Computed values

Within PET-MAD-S 1.6 (machine-learned potential), NbTaRuCo5 (Pmm2) (at 7.5 GPa) is found to have a volume of 11.9 Å³ per atom.
Within PBE+U, Cs2Co3SnF12 (R-3m) is found to have a volume of 17.5 Å³ per atom.
KAuO5 (Ibam) was studied in MACE-MPA-0+D3(BJ) (machine-learned potential) (remark: doubtful: it relaxed to a cell whose proportions differ from the given one's by over 8%), where its volume equals 16.4 Å³ per atom.
ordered In1.5Al0.5O3 (R3) was studied in MACE-MPA-0+D3(BJ) (machine-learned potential), where its volume equals 11.7 Å³ per atom.
Within DFT (LDA), defect chalcopyrite CdGa2Se4 (I-4) is found to have a volume of 24.6 Å³ per atom. Experiment gives it a volume of 25.28 Å³/atom (diffraction).
Within rSCAN, rock salt zirconium nitride (Fm-3m) (-1.6% uniaxial strain along [001]) is found to have a volume of 11.8 Å³ per atom. In the lab, unstrained ZrN (Fm-3m) shows a volume of 11.99 Å³/atom (diffraction).
ordered In0.8Ga0.2P (R3m) was studied in MACE-MPA-0 (machine-learned potential), where its volume equals 25.6 Å³ per atom.
SnGeInSb3Te8 (Pm) was studied in DFT-PBEsol, where its volume equals 29.5 Å³ per atom.
ReMoO6 (P4mm) was studied in PET-MAD-S 1.6 (machine-learned potential), where its volume equals 13.5 Å³ per atom.
Within DFT (LDA), IrCu (P4/mmm) is found to have a volume of 12.5 Å³ per atom.
goethite (HFeO2) (Pnma) (+1% uniaxial strain along [100]) was studied in MACE-MPA-0 (machine-learned potential), where its volume equals 9.2 Å³ per atom. In experiments on unstrained HFeO2 (Pnma), the volume is 8.63 Å³/atom (273 K, diffraction).
CoAgAl2 (P4/mmm) was studied in r²SCAN+rVV10, where its volume equals 13.7 Å³ per atom.
Within DFT (LDA), LiPbH3 (Pm-3m) is found to have a volume of 10.0 Å³ per atom.
Within DFT-r2SCAN, ordered Si0.5Ge0.5 (Cm) is found to have a volume of 21.5 Å³ per atom.
rock salt zinc oxide (Fm-3m) was studied in vdW-DF-cx, where its volume equals 9.8 Å³ per atom. In experiments on ZnO (P63mc), the volume is 11.90 Å³/atom (293 K, diffraction).
Within rev-vdW-DF2, silver gallium telluride (R3m) is found to have a volume of 25.4 Å³ per atom. In the lab, AgGaTe2 (I-42d) shows a volume of 29.51 Å³/atom (diffraction).
Li2AgNiO3 (Pm) was studied in PBE+U, where its volume equals 11.0 Å³ per atom.
WC-type molybdenum phosphide (at 10 GPa) was studied in DFT (LDA), where its volume equals 13.4 Å³ per atom. In experiments on MoP (P-6m2) at ambient pressure, the volume is 14.35 Å³/atom (diffraction).
MoNiP2 (P-3m1) was studied in PET-OMat-S (machine-learned potential), where its volume equals 13.5 Å³ per atom.
RuPdNi2Si4 (Pm) was studied in DFT-PBEsol, where its volume equals 12.9 Å³ per atom.
ScVSi2 (Pmn21) (+1% biaxial strain in the (001) plane) was studied in PET-MAD-S 1.6 (machine-learned potential), where its volume equals 15.5 Å³ per atom.
Li3AlAs2Mo2O14 (P-1) was studied in DFT-r2SCAN, where its volume equals 11.1 Å³ per atom. When it is measured, the volume is 11.31 Å³/atom (298 K, diffraction).
Within rSCAN, tin nitride (I-43d) (at 15 GPa) is found to have a volume of 12.5 Å³ per atom.
Within DFT-PBE, 10H-silicon carbide (P3m1) (+1% uniaxial strain along [1-100]) is found to have a volume of 10.6 Å³ per atom. As measured, unstrained SiC (P3m1) has a volume of 10.34 Å³/atom (diffraction).